Simulation summary

Crystal  Space group  Case  Functional  Remark  Result  observed
Al1 In1 S6 Zn3  R3, rhombohedral  -  r²SCAN+D4  doubtful: it includes the strain energy of another functional's geometry  formation energy per atom -1.04 eV/atom  -
NaLi2WO3F3  R3  -  GGA-PBEsol  -  harmonic average of the effective mass of holes over crystal directions 4.028 m0; GH 30.83 GPa; isotropic Young's modulus in the Voigt–Reuss–Hill (VRH) scheme 77.66 GPa; elastic stiffness c11 103.9 GPa; elastic stiffness c12 35.03 GPa; elastic stiffness c13 27.76 GPa  -
Hf2SnS4Se2  P-3m1  +3.6% shear strain between [0001] and [1-100]  r²SCAN+D3(BJ)  -  ΔE vs. the undeformed cell 0.709 meV atom⁻¹; τ_shear 0.250 GPa  -
La1 Pd2 Y1  Pm, monoclinic  -  HSE  -  average volume per atom 24.1 Å³ per atom  -
Ag1 Pd2 W1  P4/mmm, tetragonal  -  PET-MAD-S 1.6 (machine-learned potential)  without LO-TO splitting  highest Γ-point phonon frequency 216 cm⁻¹  -
Ir1 Na1 O6 Rb2  Fm-3m, cubic  -  GGA-PBEsol  -  conduction-band effective mass 0.95 m0  -
ordered In0.25Ga0.75N  R3m, rhombohedral  sheared by +0.75% between the [1-100] and [11-20] axes  r²SCAN+D4  -  computed E_gap 0.95 eV  In0.25Ga0.75N (alloy, wurtzite, P63mc): band gap 2.71 eV (film, spectroscopic ellipsometry)
Ag1 La1 Ni1 Zn1  R3m, rhombohedral  -  GGA-PBEsol  -  D(E) averaged from about 0.2 eV below to about 0.2 eV above EF 0.634 states/eV per atom; Fermi-surface average of vF 4.166 10⁵ m/s; GH 27.10 GPa; isotropic Young's modulus in the Voigt–Reuss–Hill (VRH) scheme 73.18 GPa; elastic stiffness c11 128.6 GPa; elastic stiffness c12 70.77 GPa  -
RaMg2Se3  Immm  -  PET-MAD-S 1.6 (machine-learned potential)  -  average volume per atom 27.5 Å³ per atom  -
Cl4 Cs2 F2 Ge1  I4/mmm, tetragonal  +3% equibiaxial strain in (001), other strain components zero  HSE  -  computed direct gap Eg,dir 4.707 eV  -
ordered Cs0.5K0.5NbO3  R3m, rhombohedral  -  r²SCAN+D3(BJ)-ATM  doubtful  harmonic average of the effective mass of holes over crystal directions 1.940 m0  -
Bi3 Ga5 In1 P3  P3m1, trigonal  -  MACE-MPA-0 (machine-learned potential)  without LO-TO splitting  highest Γ-point phonon frequency 318 cm⁻¹  -
Al2 Y1 Zn2  Fmmm, orthorhombic  -  GGA-PBEsol  -  D(E) averaged from about 0.4 eV below to about 0.4 eV above EF 0.278 states/eV per atom; highest Gamma-point phonon wavenumber of the calculated cell 332.9 cm⁻¹  -
ordered Sr2In0.5Ga2.5Si  Imm2, orthorhombic  keeping the Ba4InGa5Si2 lattice  r²SCAN  -  average nearest-neighbor distance 2.824 Å; mean distance d_avg of the 12 nearest atoms from the Sr site 3.625 Å  -
Al1 Zr2  I4/mcm, tetragonal  -  LDA (VWN)  -  D(E) averaged from about 0.2 eV below to about 0.2 eV above EF 1.189 states/eV per atom  -
Au2HgSnTe4  I-42m  -  HSE  -  average volume per atom 33.2 Å³ per atom  -
Al1 Ga1 Hg1 S3 Se1  P1, triclinic  -3% equibiaxial strain in (010), other strain components zero  GGA-PBEsol  without LO-TO splitting  highest Γ-point phonon frequency 453 cm⁻¹  -
In2 Li1 Ru1  Fm-3m, cubic  -  GGA-PBEsol  -  resistivity ρ at 300 K 10.2 μΩ cm  -
K1 Ru1 Se2  R3m, rhombohedral  -  mBEEF  -  formation energy per atom -0.55 eV/atom  -
Li2 P1 Rb1 S1 Se3  Cm, monoclinic  -  r²SCAN  -  ρ 3.296 g/cm³; average nearest-neighbor distance 2.398 Å; unit-cell parameter a 8.576 Å; unit-cell parameter b 9.758 Å; cell length c 6.348 Å; lattice parameter β (conventional cell) 130.8 deg  -
Cl2 Hf1 Se2  P-1, triclinic  -  rVV10  -  minimum optical phonon frequency ω_min at the Γ point (imaginary modes negative) 64.59 cm⁻¹  -
ordered Sr0.5Ca0.5O  R-3m, rhombohedral  -  GGA-PBEsol  -  B0 103 GPa  -
ordered BeCd0.25Zn0.75S2  P3m1, trigonal  -  r²SCAN  -  average volume per atom 17.6 Å³ per atom  -
ordered Ca2NCl0.5I0.5  P-6m2, hexagonal  uniaxial [11-20] strain of -1%  HSE  -  computed E_gap 3.40 eV  -